C4CaN4S4Sr (C2) | PBEsol (remark: doubtful) | direction-averaged hole mass mh (harmonic mean) 1.374 m0
IrSi2 (Pnnm) | PET-OMat-S (machine-learned potential) | formation energy -0.42 eV per atom
Au2CdGeTe4 (I-42m) | r2SCAN | D(E) averaged from about 0.2 eV below to about 0.2 eV above EF 0.071 states/eV per atom
GeS4V (I4_1md) | HSE06 | atomic volume 18.7 Å³ per atom
W3Zn (Pm-3n), at the lattice parameters of Nb3Zn | HSEsol | computed bandgap energy 0.00 eV
AlGeSrZn2 (I4mm) | HSE06 (remark: without LO-TO splitting) | ω_max(Γ) 321 1/cm
AlAs2B (P-4m2), +1.6% strain applied along the [001] axis | PET-OMat-S (machine-learned potential) | atomic volume 18.7 Å³ per atom
FeIr7 (Fm-3m), at 15 GPa | SevenNet-l3i5 (machine-learned potential) (remark: not the ground state; without LO-TO splitting) | ω_max(Γ) 211 1/cm
Pd3Pt (Pm-3m), at the lattice parameters of PtNi3 | PET-OMat-S (machine-learned potential) | min. optical phonon freq. at Γ (imag. as negative) 213.9 1/cm
V4WZr (F-43m), at 9 GPa | HISS | atomic volume 14.3 Å³ per atom
AsBiRh2Ti2 (P-4m2) | r2SCAN+D3(BJ) | formation energy -0.78 eV per atom
Au2Mn (I4/mmm) | r2SCAN | D(E) averaged from about 0.4 eV below to about 0.4 eV above EF 0.316 states/eV per atom | degree of spin polarisation around EF -13.39 % | highest spin magnetic moment among all atomic sites 4.229 μ_B; vs expt.: ordered moment = 3.6 μB (powder, for Mn, 0 K, neutron diffraction)